Computed values

According to DFT-r2SCAN, Mo2Cr3Si (space group P6_3/mmc) has a computed band-gap energy of 0.00 eV.
At the DD-RSH-CAM level, CaSiN2 (space group I-42d) shows a computed band-gap energy of 6.25 eV. Experiment gives CaSiN2 (Pbca) an optical gap of 4.5 eV (at an unstated temperature, by diffuse reflectance).